- Na2InH5 (P4/mmm): r2SCAN meta-GGA reciprocal of the direction-averaged inverse hole effective mass 0.740 mₑ
- UPSe (P4/nmm): DFT-LDA magnetic moment per atom 0.64 μ_B/atom; vs expt.: UPSe (I4/mmm): saturation moment per atom 0.3433 μB (5 K, spontaneous moment from easy-axis magnetisation)
- tin monotelluride (I4_1md): r2SCAN meta-GGA volumetric mass density 6.183 g cm⁻³, average nearest-neighbor distance 3.218 Å, unit-cell parameter a 4.181 Å, cell length c 15.13 Å, ⟨d⟩ from the Sn site to its 6 NNs 3.235 Å; vs expt.: SnTe (Fm-3m): density 6.478 g/cm³
- Ir-Cu-Zn-Ga compound IrCuZnGa (I-4m2), -1.2% biaxial strain in the (001) plane: r2SCAN meta-GGA average DOS within approximately ±0.2 eV of the Fermi level 0.294 states/eV per atom, average vF 7.391 10⁵ m/s, E_strained − E_unstrained 1.691 meV/atom, mean in-plane normal stress in the tension-positive convention -1.947 GPa